crystal & symmetry & system & experiment & theory & remark & result \\
\hline
TiNbMo4 & F-43m, #216 & - & - & PBEsol & - & bulk elastic modulus 224 GPa \\
CdSnSSe & R-3m, #166 & - & - & r²SCAN & without LO-TO splitting & ω_max(Γ) 237 cm⁻¹ \\
InGa2P2As & I-4m2, #119 & - & - & r²SCAN & - & a 4.004 angstrom; unit cell dimension c 17.09 angstrom; ρ 4.742 g/cm^3; average nearest-neighbor distance ⟨dNN⟩ 2.424 angstrom; shortest In nearest-neighbour distance 2.533 angstrom; longest In–neighbour distance in the first coordination sphere 2.533 angstrom \\
LiIn2AlCl6 & Fm-3m, #225 & - & - & LDA & - & CBM effective mass 0.34 m0 \\
MgSnF6 & P312 & - & - & PBEsol & - & G_Hill 32.58 GPa; modulus of elasticity (Hill average) 79.22 GPa; elastic tensor component C11 70.87 GPa; elastic tensor component C12 24.25 GPa; elastic tensor component C13 33.18 GPa \\
LaSeF & P-6m2, #187 & - & - & PBEsol & doubtful & εs 18 \\
HgIn4As4Te & R3m, #160 & - & - & SevenNet-l3i5+D3(BJ) (machine-learned potential) & - & G_Hill 15.06 GPa; modulus of elasticity (Hill average) 41.04 GPa; elastic tensor component C11 75.32 GPa; elastic tensor component C12 39.09 GPa; elastic tensor component C13 34.75 GPa; elastic tensor component C33 80.45 GPa \\
NaRhSe2 & R-3m & - & - & rev-vdW-DF2 & - & formation enthalpy -0.7 eV per atom \\
SrCuNiP2 & I-4m2, #119 & - & - & PBEsol & - & formation enthalpy -0.7 eV per atom \\
Ag8InSn3 & Imm2 & - & - & PBEsol & - & bulk elastic modulus 91 GPa \\
MgHfNi4 & F-43m, #216 & - & - & MACE-MPA-0 (machine-learned potential) & - & V/N 13 Å^3/atom \\
zincblende GaSb & F-43m, #216 & (111) plane strained biaxially by +0.8% & unstrained GaSb (zincblende, F-43m): band gap = 0.73 eV (300 K) & SCAN0 & - & computed smallest direct gap 1.249 eV \\
Mg2AgAlTe4 & I-42m & - & - & r²SCAN & - & V/N 32 Å^3/atom \\
Ag5Sn & R32, #155 & (10-10) plane strained biaxially by +1.2% & - & rVV10 & - & electronic DOS in a window of about ±0.2 eV centered on the Fermi energy 0.273 states/eV per atom \\
Ga5Al2NAs6 & R3m & - & - & PET-OMAD-S+D3(BJ) (machine-learned potential) & - & lowest optical-branch frequency at the BZ center (negative for an imaginary mode) 30.92 cm⁻¹ \\
Cu2CoBr4 & I-42m, #121 & - & - & r2SCANh & - & magnetization M 0.4 μB/atom \\
VWCN & R-3m, #166 & - & - & vdW-DF-cx & - & electronic DOS in a window of about ±0.2 eV centered on the Fermi energy 0.602 states/eV per atom \\
RbCaSbCl6 & P312, #149 & - & - & HSE06+BSE & - & electron–hole binding energy of the lowest direct excitonic state 1.200 eV; optical gap (lowest bright exciton) 3.251 eV; BSE refractive index at 589 nm 2.005 \\
wurtzite InSb & P63mc & - & InSb (zincblende, F-43m): band gap = 0.18 eV (298 K) & PBE0 & - & computed smallest direct gap 0.967 eV \\
CuGePSe & R3m & on the lattice of CuGePS & - & r²SCAN & - & average nearest-neighbor distance ⟨dNN⟩ 2.224 angstrom; mean distance d_avg of the 4 nearest atoms from the Se site 2.301 angstrom \\
TlSeS & P2_1/c, #14 & - & - & r²SCAN & - & V/N 30 Å^3/atom \\
SrO4 & C2/c & - & - & HSE06 & - & V/N 13 Å^3/atom \\
CdSn3Se4 & Pm-3m, #221 & - & - & r²SCAN & - & electronic DOS in a window of about ±0.4 eV centered on the Fermi energy 0.140 states/eV per atom; G_Hill 28.88 GPa; modulus of elasticity (Hill average) 73.96 GPa; highest phonon frequency at q = 0 for the cell used in the calculation 101.9 cm⁻¹; ΔH_mix relative to CdSe (Fm-3m) and SnSe (Fm-3m) 14.35 meV per atom; polycrystalline Poisson's ratio ν (Hill average) 0.280 \\
Ba2Nb2O7 & C2/m, #12 & +3% uniaxial deformation along [010] & - & r²SCAN & - & εs 8 \\
Yb4AgPt3Sb4 & P-43m, #215 & - & - & PBEsol & - & bulk elastic modulus 87 GPa \\
HfZrSnS6 & Cm & - & - & GW (G₀W₀@r2SCAN) & - & computed smallest direct gap 2.261 eV \\
CdSnZn2Te4 & C2/m & - & - & PBEsol & - & electronic DOS in a window of about ±0.2 eV centered on the Fermi energy 0.169 states/eV per atom; G_Hill 27.55 GPa; modulus of elasticity (Hill average) 71.35 GPa; polycrystalline Poisson's ratio ν (Hill average) 0.295; longitudinal wave velocity of the polycrystalline aggregate 3.654 km s⁻¹; polycrystalline transverse sound velocity 1.971 km s⁻¹ \\
BaNiS3 & P6_3/mmc, #194 & - & - & LAK & doubtful: it includes the strain energy of another functional's geometry & formation enthalpy -1.1 eV per atom \\
LaPtPdAu & Pmmm, #47 & - & - & r²SCAN & - & electronic DOS in a window of about ±0.2 eV centered on the Fermi energy 0.263 states/eV per atom; mean magnitude of the group velocity on the Fermi surface 5.292 10⁵ m/s; orientationally averaged unscreened plasma frequency 3.876 eV; direction-averaged ρλ 26.06 10⁻¹⁶ Ω m² \\
CdZn3S4 & R3m, #160 & - & Cd0.25Zn0.75S (alloy, P63mc): band gap = 3.2 eV (film, optical absorption) & DD-r2SCANH & - & computed smallest direct gap 3.253 eV \\
KNbS2 & P63/mmc & - & - & PBEsol+DMFT & - & computed band gap Eg 1.0 eV \\
Ga4Cd & C2/m & - & - & OFR2 & doubtful: it relaxed to a cell whose proportions differ from the given one's by over 8% & electronic DOS in a window of about ±0.2 eV centered on the Fermi energy 0.303 states/eV per atom \\